Benchmark for Li4SnSe4 (Pnma)

Density: calculated: r²SCAN+rVV10 3.78 g/cm³; r2SCAN 3.71 g/cm³ | expt.: 3.791 g/cm³ (orthorhombic, single crystal, calculated from X-ray cell)
Volume: calculated: r²SCAN+rVV10 22.56 Å³/atom; r2SCAN 23 Å³/atom | expt.: 22.50 Å³/atom (173 K, diffraction)